Calculated properties

Task: estimate the r²SCAN result for Sr3FeVReO9 in #99.
Answer: volume per atom 11.9 A^3/atom

Task: estimate the G0W0@PBEsol result for Fe$_2$CoRh in P4/mmm, tetragonal.
Answer: electron lifetime at 2 eV (G0W0 on PBEsol) 2.2 fs, electron inelastic mean free path at 2 eV (G0W0 on top of PBEsol) 1.5 nm, electron inelastic mean free path at 5 eV (G0W0 on top of PBEsol) 1.1 nm, G0W0/PBEsol hot-hole lifetime at 2 eV 5.1 fs, PBEsol+G₀W₀ inelastic mean free path (IMFP) of 2 eV holes 0.7 nm and ratio of majority-spin to minority-spin electron inelastic mean free paths at 2 eV (G0W0 on PBEsol) 22.1

Q: What does Boltzmann equation in the hybrid HSE06 give for HfSiO4 in I41/amd (temperature: 300, grain: 20)?
A: The average κ$_L$ at 300 K (HSE06, BTE) is 19.95 W/m·K, the smallest eigenvalue of κ$_{lat}$ (HSE06, phonon BTE, T = 300 K) is 18.81 W/m·K, the HSE06 Boltzmann-transport lattice thermal conductivity anisotropy (highest/lowest direction) at 300 K is 1.18, the average phonon linewidth-to-frequency ratio at 300 K from the Boltzmann transport equation with HSE06 is 1.00 % and the isotropically averaged κ$_{ph}$ for 20 nm grains at 300 K at the HSE06 level is 6 W/m·K.
Experimentally, it has a thermal conductivity of 11 W/(m K) (polycrystal, 295 K).

Q: What does r2SCAN, from the optical spectrum give for β-MoB$_2$?
A: The plasma frequency ω$_p$ of the free electrons is 6.28 eV.